CsRbAuAs in Ama2; PET-MAD-S 1.6 (machine-learned potential); mean atomic volume 35.2 Å3/atom
VTa4TiC6 in P-3m1; r²SCAN; mean atomic volume 10.6 Å3/atom
CsPN2 in Fd-3m; r²SCAN; mean atomic volume 13.8 Å3/atom
zinc-blende InP in F-43m, -0.75% biaxial strain in the (110) plane; LDA; mean atomic volume 24.9 Å3/atom; vs experiment: unstrained InP (F-43m): volume = 25.27 Å³/atom (diffraction)